Calculated properties

crystal, symmetry, system, method, remark, result, lab value
In1 Li4 Na2 Sb1, R3̄m, "neutral missing indium atom (v_In), cell size N_atoms = 32", PBEsol, -, electronic DOS in a window of about ±0.4 eV centered on the Fermi energy 0.287 states/eV per atom, -
Mo1 Re1 S4, Pm, -, WC, -, electronic DOS in a window of about ±0.2 eV centered on the Fermi energy 0.462 states/eV per atom, -
Ge1 N2 O1 Si1, Cm, "(0 1 0) face, 9.0 Å thick", HSE06, -, calculated electronic band gap 3.20 eV, -
SiGe, Imm2, "neutral Si vacancy (site 4 of 5), 30-atom cell", PBEsol, -, mean radial shift ⟨Δr⟩ of the defect's first neighbours (negative if inward) -0.259 angstrom; maximum atomic displacement in the host lattice 0.322 angstrom, -
2H-ScCuO₂, -, "(112̄0) face, 4.8 Å thick", HSEsol, -, calculated minimum direct band gap 3.271 eV, "bulk ScCuO2 (3-layer polytype, R-3m): optical gap = 3.88 eV (powder, UV-vis absorption spectra)"
CsCl-type MgAu, -, "(1 1 0) face, 6.9 Å thick", PBEsol, -, mean nearest-neighbor separation 2.783 angstrom; film thickness measured between the outermost atomic centers 4.716 angstrom; smallest interatomic separation 2.738 angstrom, -
Mg1 O6 Zn5, P31m, "(101̄0) face, 9.7 Å thick", PBE+D3, -, ionization potential 6.32 eV, -
ScGaAl2N4, P3m1, "Zn substituting for Al (site 1 of 2), 1 in 8", PBEsol, -, net spin magnetization integrated over the cell 1 μ_B; maximum spin magnetic moment on a single atom 0.252 μ_B, -
InAlO3, C2/m, -, PBEsol, -, ΘD (elastic) 515.2 K, -
Ga2 In1 P2 Sb1, P3m1, -, PET-OMAD-S (machine-learned potential), -, E_f -0.15 eV atom⁻¹, -
ordered Mg₀.₃₇₅Zn₀.₆₂₅O, Pm, "gallium replacing zinc (Ga_Zn) (site 5 of 5), 10% Ga-doped", LDA, -, lattice parameter a 5.565 angstrom; b 3.222 angstrom; cell parameter along the c axis 10.26 angstrom; average distance from the impurity site to the 4 nearest atoms 1.877 angstrom; change in cell volume per atom 0.918 %, -
ordered In₀.₂₅Ga₀.₇₅N, P1, -, MACE-MPA-0 (machine-learned potential), -, cell volume per atom 12.6 Å³ per atom, -
rutile GeO₂, -, "neutral missing germanium atom (v_Ge), 24-atom cell, O-rich growth conditions", LDA, -, E_form 6.28 eV, -
Ba2TiSnO6, Fm-3m, "neutral Ba vacancy, 30-atom cell", PBE, "doubtful: the moment doesn't fit the electron count, so bands are partly filled on this k-mesh", net spin magnetization integrated over the cell 1.603 μ_B; maximum spin magnetic moment on a single atom 0.106 μ_B, -
F6 K2 Ti1, P3̄, "neutral fluorine self-interstitial (Fᵢ), cell size N_atoms = 27", PBE, -, maximum atomic displacement in the host lattice 0.680 angstrom, -
Co1 Ni3 Si2, Pmc2₁, "germanium replacing silicon (Ge_Si) (next to 4 Co and 6 Ni), 1-in-8 replacement", SevenNet-l3i5 (machine-learned potential), -, substitution energy E_sub 0.79 eV, -
rutile-type SiO₂, -, -, r2SCAN, -, calculated electronic band gap 6.33 eV, "optical gap = 8.75 eV (single crystal, 290 K, optical absorption threshold)"
monoclinic ZrO₂, P2₁/c, "tantalum replacing zirconium (Ta_Zr), 12.5% Ta-doped", LDA, -, calculated widest DOS gap near the Fermi level EF 3.289 eV; calculated E_gap (HOMO-LUMO) 0.000 eV, undoped ZrO2 (P21/c): band gap = 5.5 eV
N2 S1 Ti2, Cmc2₁, -, PBE, -, E_f -1.26 eV atom⁻¹, -
Li2 Si1, R3̄m, "(112̄0) face, 8.6 Å thick", r2SCAN, -, calculated electronic band gap 0.00 eV, -
wurtzite BP, -, "neutral phosphorus self-interstitial (Pᵢ), cell size N_atoms = 36", PBE+D3, -, calculated widest DOS gap near the Fermi level EF 0.212 eV; calculated E_gap (HOMO-LUMO) 0.000 eV, "undoped BP (adamantine, F-43m): band gap = 2.0 eV (300 K)"
Ni1 Ru1 Si2, Pmn2₁, -, PET-OMat-S (machine-learned potential), -, E_f -0.55 eV atom⁻¹, -
BaSn, Cmcm, -, SevenNet-l3i5 (machine-learned potential), -, cell volume per atom 40.7 Å³ per atom, volume = 38.53 Å³/atom (diffraction)
TiAl, P-6m2, -, MACE-MPA-0 (machine-learned potential), -, cell volume per atom 16.5 Å³ per atom, -